Computed values

compound, space group, system, method, remark, result, observed
CaAgSI, "R-3m, no. 166", -, DFT-LDA, -, calculated minimum direct band gap 1.471 eV, -
Rb2PdAsP, "P21/m, no. 11", -, DFT (PBEsol), -, calculated minimum direct band gap 0.885 eV, -
KTlSeS, "Ima2, no. 46", under uniaxial strain of +1.5% in the [010] direction, HISS+SOC, -, calculated minimum direct band gap 2.388 eV, -
LaN, "P63/mmc, no. 194", -, DFT (r2SCAN), -, calculated minimum direct band gap 0.656 eV, -
Fr2KLaI6, Fm-3m, -, SCAN, -, calculated minimum direct band gap 3.823 eV, -
LiO, "P42/mnm, no. 136", -, hybrid DFT (HSE06), -, calculated minimum direct band gap 5.906 eV; 50th-percentile optical transition energy 11.80 eV, "LiO (P63/mmc): optical gap = 3.0 eV (powder, 295 K, UV/Vis diffuse reflectance)"
BeSnSb2, I-42d, -, DFT-LDA, doubtful: the gap is so narrow that the bands may be crossed or inverted, calculated minimum direct band gap 0.313 eV, -
ordered Ba0.8Sr0.2O, "I4/m, no. 87", -, DD-r2SCANH, -, calculated minimum direct band gap 4.575 eV, -
Cu2B2S3Se, C2, -2% biaxial strain in the (001) plane, DD-RSH-CAM, -, calculated minimum direct band gap 2.819 eV, -
KIrTe2, "P-3m1, no. 164", -, hybrid DFT (HSE06), -, calculated minimum direct band gap 1.891 eV, -
CuZn2GaTe4, "I-42m, no. 121", under biaxial strain of +0.8% in the (100) plane, MVS, -, calculated minimum direct band gap 2.024 eV, -
MgAs2, "I4122, no. 98", strained +3.6% in shear between [110] and [001], hybrid DFT (HSE06), -, calculated minimum direct band gap 1.492 eV, -
ordered Mg0.25Cd0.25Hg0.25Zn0.25S, "Pm, no. 6", -, WC, -, calculated minimum direct band gap 1.168 eV, -
Ga3P2As, "I-4m2, no. 119", -, SCAN, -, calculated minimum direct band gap 1.724 eV, -
Na3Ag2AuF6, "C2/m, no. 12", -, hybrid DFT (HSE06), -, calculated minimum direct band gap 3.453 eV, -
SrOCl, "C2/m, no. 12", -, HSE06+D3, -, calculated minimum direct band gap 4.952 eV, -
ScAuGe, "F-43m, no. 216", under uniaxial strain of -0.8% in the [111] direction, GW (G₀W₀@HSE06), -, calculated minimum direct band gap 1.183 eV, -
ordered In0.5Al0.5P0.5Sb0.5, "R3m, no. 160", +2.4% axial strain along [1-100] at fixed cross-section, PBEsol0, -, calculated minimum direct band gap 0.619 eV, -
ordered In0.25Al0.75As0.25Sb0.75, "R3m, no. 160", -, B3PW91, -, calculated minimum direct band gap 1.373 eV, -
Al2ZnGeO6, "R3, no. 146", -, DFT (r2SCAN), -, calculated minimum direct band gap 4.389 eV, -
NaCl-type CsF, -, under uniaxial strain of +1.6% in the [001] direction, GW (G₀W₀@PBE), -, calculated minimum direct band gap 8.546 eV, -
ε-InSe, "P-6m2, no. 187", under uniaxial strain of -1% in the [0001] direction, mTASK, -, calculated minimum direct band gap 1.629 eV, "unstrained InSe (P-6m2): band gap = 1.31 eV (4 K, near-band-edge photoluminescence peak)"
famatinite-type In0.75Ga0.25As, "I-42m, no. 121", -, HSEsol+SOC, -, calculated minimum direct band gap 0.281 eV, "In0.75Ga0.25As (alloy, F-43m): band gap = 0.57 eV (12 K, band-to-band photoluminescence peak)"
Au3NbSe2Te2, "Cmm2, no. 35", in the unit cell of Ag3NbSe2Te2, hybrid DFT (HSE06), -, calculated minimum direct band gap 1.934 eV, -
CaCd2ZnSe4, "R3m, no. 160", -, hybrid DFT (HSE06), -, calculated minimum direct band gap 1.794 eV, -
Ag2TeI4, I4/m, -, r2SCANh, -, calculated minimum direct band gap 2.364 eV, -
Rb2AgNbO4, "I-42m, no. 121", in the unit cell of Rb2KNbO4, DFT (PBEsol), -, calculated minimum direct band gap 2.040 eV, -
YFCl2, "P63/mmc, no. 194", in the unit cell of YFBr2, vdW-DF3-opt1, -, calculated minimum direct band gap 4.496 eV, -
ordered HfSn0.5Ge0.5O4, "Cmmm, no. 65", -, rSCAN, -, calculated minimum direct band gap 2.629 eV, -
alpha-quartz SiO2, -, under 4.5 GPa pressure, hybrid DFT (HSE06), -, calculated minimum direct band gap 8.271 eV, "SiO2 (P42/mnm) at ambient pressure: optical gap = 8.75 eV (single crystal, 290 K, optical absorption threshold)"
CsPbI3, "I4/mcm, no. 140", -, hybrid DFT (HSE06), -, calculated minimum direct band gap 2.082 eV, -
Li5NBr2, "Immm, no. 71", strained +2.25% in shear between [010] and [100], DFT (PBEsol), -, calculated minimum direct band gap 2.372 eV, -